Volume, by material and method

### Rh2Sb (Pnma)
| source | value | notes |
|---|---|---|
| PBEsol | 15.74 Å³/atom | calculated |
| r²SCAN+rVV10 | 15.93 Å³/atom | calculated |
| r2SCAN | 16.08 Å³/atom | calculated |
| measured | 15.89 Å³/atom | diffraction |

### CeMgPt (P-62m)
| source | value | notes |
|---|---|---|
| PBE | 22.4 Å³/atom | calculated |
| r2SCAN | 22.63 Å³/atom | calculated |
| r²SCAN+rVV10 | 22.39 Å³/atom | calculated |
| measured | 22.70 Å³/atom | diffraction |

### C6H4O4N2·H2O (P-1)
| source | value | notes |
|---|---|---|
| r²SCAN+rVV10 | 9.02 Å³/atom | calculated |
| measured | 9.83 Å³/atom | 293 K, diffraction |
| measured | 10.20 Å³/atom | 293 K, diffraction |

### RbLiS (P4/nmm)
| source | value | notes |
|---|---|---|
| PBE | 24.07 Å³/atom | calculated |
| LDA | 21.58 Å³/atom | calculated |
| HSE06 | 23.58 Å³/atom | calculated |
| measured | 23.67 Å³/atom | diffraction |

### Rb2Zn5Sb4 (Cmcm)
| source | value | notes |
|---|---|---|
| r²SCAN+rVV10 | 26.17 Å³/atom | calculated |
| r2SCAN | 26.76 Å³/atom | calculated |
| HSE06 | 27.15 Å³/atom | calculated |
| measured | 26.49 Å³/atom | 200 K, diffraction |

### hcp Ag (P63/mmc)
| source | value | notes |
|---|---|---|
| HSE06 | 17.79 Å³/atom | calculated |
| LDA | 16.07 Å³/atom | calculated |
| PBEsol | 16.69 Å³/atom | calculated |
| measured | 17.81 Å³/atom | diffraction |

### C4H3N2O3PZn (P21/c)
| source | value | notes |
|---|---|---|
| r²SCAN+rVV10 | 10.48 Å³/atom | calculated |
| measured | 11.05 Å³/atom | 293 K, diffraction |

### Tb2Cu(SO4)2(OH)4 (P21/c)
| source | value | notes |
|---|---|---|
| r²SCAN+U | 10.58 Å³/atom | calculated |
| r2SCAN | 10.56 Å³/atom | calculated |
| measured | 10.72 Å³/atom | 293 K, diffraction |

### CoZrF6 (R-3)
| source | value | notes |
|---|---|---|
| r2SCAN | 16.32 Å³/atom | calculated |
| PBEsol | 16.14 Å³/atom | calculated |
| r²SCAN+rVV10 | 13.55 Å³/atom | calculated |
| measured | 15.07 Å³/atom | diffraction |

### rhombohedral BaBiO3 (R-3)
| source | value | notes |
|---|---|---|
| PBEsol | 16.39 Å³/atom | calculated |
| optB88-vdW | 17.41 Å³/atom | calculated |
| HSE06 | 16.43 Å³/atom | calculated |
| measured | 16.52 Å³/atom | diffraction |
| measured | 16.58 Å³/atom | diffraction |

### C6H12MgO14P2 (P-1)
| source | value | notes |
|---|---|---|
| r²SCAN+rVV10 | 8.99 Å³/atom | calculated |
| measured | 9.54 Å³/atom | diffraction |

### Cd3(AsO4)2 (P21/c)
| source | value | notes |
|---|---|---|
| r²SCAN+rVV10 | 13.77 Å³/atom | calculated |
| r2SCAN | 14.12 Å³/atom | calculated |
| measured | 13.91 Å³/atom | diffraction |